{"formula": "In2Ga2Al3N7", "sg": "No. 8", "xc": "M05", "calculated widest gap near the Fermi level [eV]": 3.483, "calculated gap between filled and empty levels [eV]": 3.483}
{"formula": "InAs", "case": "point defect Nb_In, 25% Nb doping", "xc": "HISS", "calculated widest gap near the Fermi level [eV]": 0.902, "calculated gap between filled and empty levels [eV]": 0.902, "net spin moment of the cell [μB]": 2, "largest spin moment on one atom [μB]": 1.482, "lab value": "undoped InAs (cubic, F-43m): band gap 0.36 eV (300 K)"}
{"formula": "K2PbSnAs2", "sg": "No. 156", "xc": "DD-r²SCANH", "calculated widest gap near the Fermi level [eV]": 0.769, "calculated gap between filled and empty levels [eV]": 0.769}
{"formula": "CsFeS2O8", "sg": "P-3", "case": "neutral O vacancy (2-fold site), 36-atom cell", "xc": "HSE", "remark": "not the ground state", "calculated widest gap near the Fermi level [eV]": 2.614, "calculated gap between filled and empty levels [eV]": 2.614, "net spin moment of the cell [μB]": 15, "largest spin moment on one atom [μB]": 4.196}
{"formula": "α-BiFeO3", "case": "point defect Nb_Bi, 1 in every 8 substituted", "xc": "r²SCAN+rVV10", "calculated widest gap near the Fermi level [eV]": 1.510, "calculated gap between filled and empty levels [eV]": 0.000}
{"formula": "scheelite-type SrMoO4", "sg": "I41/a", "xc": "CAM-B3LYP", "calculated widest gap near the Fermi level [eV]": 8.395, "calculated gap between filled and empty levels [eV]": 8.395}
{"formula": "trirutile MgBi2O6", "case": "point defect Li_Bi, 1 in every 8 substituted", "xc": "HSE", "calculated widest gap near the Fermi level [eV]": 0.386, "calculated gap between filled and empty levels [eV]": 0.386, "net spin moment of the cell [μB]": 4, "largest spin moment on one atom [μB]": 0.740, "lab value": "undoped MgBi2O6 (trirutile, P42/mnm): band gap 1.61 eV"}
{"formula": "SrZnOTe", "sg": "No. 4", "xc": "HSE", "calculated widest gap near the Fermi level [eV]": 2.745, "calculated gap between filled and empty levels [eV]": 2.745}
{"formula": "SnPt2S2Se4", "sg": "Cm", "case": "neutral Sn-on-Pt antisite (next to 6 Se), 36-atom cell", "xc": "HSE06+D3(BJ)", "calculated widest gap near the Fermi level [eV]": 1.134, "calculated gap between filled and empty levels [eV]": 1.134}
{"formula": "2H delafossite copper(I) aluminate", "case": "B-on-Cu substitution, 1 in 8", "xc": "optB88-vdW", "calculated widest gap near the Fermi level [eV]": 1.119, "calculated gap between filled and empty levels [eV]": 1.119}
{"formula": "BaSbGaS4", "sg": "No. 11", "xc": "HSE", "calculated widest gap near the Fermi level [eV]": 2.885, "calculated gap between filled and empty levels [eV]": 2.885}
{"formula": "Sn3Ge3Se4Te2", "sg": "No. 8", "case": "point defect As_Te (next to 4 Ge and 2 Sn), 12.5% As doping", "xc": "HSE", "calculated widest gap near the Fermi level [eV]": 0.444, "calculated gap between filled and empty levels [eV]": 0.000}
{"formula": "chalcopyrite CdSnP2", "case": "point defect W_Sn, 1 in every 8 substituted", "xc": "HSE", "calculated widest gap near the Fermi level [eV]": 0.650, "calculated gap between filled and empty levels [eV]": 0.650, "net spin moment of the cell [μB]": 2, "largest spin moment on one atom [μB]": 1.082, "lab value": "undoped CdSnP2 (chalcopyrite, I-42d): band gap 1.17 eV"}
{"formula": "KAlS2", "sg": "No. 15", "case": "point defect V_S[0], 32-atom supercell", "xc": "r²SCAN", "calculated widest gap near the Fermi level [eV]": 2.924, "calculated gap between filled and empty levels [eV]": 2.924}
{"formula": "ordered W0.25Mo0.75S0.75Se1.25", "sg": "No. 6", "case": "point defect Sb_Se (site 4 of 5), 1 in every 10 substituted", "xc": "HSE06+D3(BJ)", "calculated widest gap near the Fermi level [eV]": 1.018, "calculated gap between filled and empty levels [eV]": 0.000}
{"formula": "ordered Cd0.5Hg0.25Zn0.25Se", "sg": "No. 38", "case": "point defect V_Se[0] (next to 2 Cd and 2 Zn), 32-atom supercell", "xc": "HSE", "calculated widest gap near the Fermi level [eV]": 1.306, "calculated gap between filled and empty levels [eV]": 1.306}
{"formula": "ReO3-type WO3", "case": "point defect Ga_W, 1 in every 8 substituted", "xc": "DD-RSH-CAM", "remark": "doubtful", "calculated widest gap near the Fermi level [eV]": 0.647, "net spin moment of the cell [μB]": 3, "largest spin moment on one atom [μB]": 0.478, "lab value": "WO3 (P21/c): band gap 2.8 eV (n-type)"}
{"formula": "GeS2", "sg": "Fdd2", "case": "Ti substituting for Ge (site 1 of 2), 1 in 12", "xc": "DD-RSH-CAM", "calculated widest gap near the Fermi level [eV]": 3.571, "calculated gap between filled and empty levels [eV]": 3.571, "lab value": "undoped GeS2 (phase not stated): band gap 3.4 eV"}
{"formula": "ordered Sc0.625Al0.375N", "sg": "No. 99", "case": "point defect O_i[0], 32-atom supercell", "xc": "LDA", "calculated widest gap near the Fermi level [eV]": 0.295, "calculated gap between filled and empty levels [eV]": 0.295}
{"formula": "Sc2ZnO4", "sg": "Fd-3m", "case": "In substituting for Zn, 1 in 4", "xc": "r²SCAN", "calculated widest gap near the Fermi level [eV]": 3.052, "calculated gap between filled and empty levels [eV]": 0.000}
{"formula": "CuIn2AsTe2", "sg": "I-4m2", "case": "neutral As vacancy, 30-atom cell", "xc": "r²SCAN", "calculated widest gap near the Fermi level [eV]": 0.214, "calculated gap between filled and empty levels [eV]": 0.000}
{"formula": "α-PbO2", "case": "point defect Gd_Pb, 1 in every 8 substituted", "xc": "HSE", "calculated widest gap near the Fermi level [eV]": 0.396, "calculated gap between filled and empty levels [eV]": 0.396, "net spin moment of the cell [μB]": 6, "largest spin moment on one atom [μB]": 6.899, "lab value": "undoped PbO2 (β, P42/mnm): optical gap 1.7 eV"}
{"formula": "ordered Cs1.5Rb0.5S", "sg": "No. 115", "xc": "HSE", "calculated widest gap near the Fermi level [eV]": 2.772, "calculated gap between filled and empty levels [eV]": 2.772}
{"formula": "pyrite-type SnO2", "sg": "No. 205", "case": "point defect P_Sn, 1 in every 8 substituted", "xc": "GGA-PBEsol", "calculated widest gap near the Fermi level [eV]": 0.430, "calculated gap between filled and empty levels [eV]": 0.000, "lab value": "SnO2 (P42/mnm): band gap 3.5 eV (n-type electrode)"}
{"formula": "CdZn6Se3Te4", "sg": "No. 160", "case": "point defect V_Te[0] (site 4 of 4), 42-atom supercell", "xc": "r²SCAN0", "calculated widest gap near the Fermi level [eV]": 1.633, "calculated gap between filled and empty levels [eV]": 1.633}
{"formula": "RbCrC2O6", "sg": "No. 148", "case": "point defect Si_C, 1 in every 8 substituted", "xc": "GW (G0W0 from HSE06)", "calculated widest gap near the Fermi level [eV]": 6.241, "calculated gap between filled and empty levels [eV]": 6.241}
{"formula": "cubic Ca2Sn", "sg": "No. 225", "case": "point defect As_Sn, 1 in every 8 substituted", "xc": "HSE", "remark": "doubtful: the k-mesh, or the interpolation on it, may be too coarse", "calculated widest gap near the Fermi level [eV]": 0.853, "net spin moment of the cell [μB]": 0.250, "largest spin moment on one atom [μB]": 0.009, "lab value": "undoped Ca2Sn (Pnma): band gap 0.9 eV (298 K, from conductivity slope or optical absorption edge, not stated which)"}
{"formula": "ordered Mg0.25Zn0.75O", "sg": "No. 139", "case": "point defect V_Mg[0], 40-atom supercell", "xc": "TM", "calculated widest gap near the Fermi level [eV]": 1.547, "calculated gap between filled and empty levels [eV]": 0.000, "lab value": "Mg0.25Zn0.75O (alloy, P63mc): band gap 3.83 eV (film, optical absorption)"}
{"formula": "TeSe2", "case": "freestanding sheet", "xc": "r²SCAN", "calculated widest gap near the Fermi level [eV]": 1.742, "calculated gap between filled and empty levels [eV]": 1.742}
{"formula": "scheelite CaWO4", "case": "point defect Sr_Ca, 12.5% Sr doping", "xc": "GGA-PBEsol", "calculated widest gap near the Fermi level [eV]": 4.031, "calculated gap between filled and empty levels [eV]": 4.031}
{"formula": "In4Al3P3As4", "sg": "Cm", "case": "Sn substituting for In (site 3 of 4), 1 in 12", "xc": "HSE", "calculated widest gap near the Fermi level [eV]": 0.737, "calculated gap between filled and empty levels [eV]": 0.000}
{"formula": "Rb2ThCl2I4", "sg": "No. 12", "case": "point defect V_I[0], 36-atom supercell", "xc": "HSE", "calculated widest gap near the Fermi level [eV]": 3.176, "calculated gap between filled and empty levels [eV]": 0.974, "net spin moment of the cell [μB]": 1, "largest spin moment on one atom [μB]": 0.326}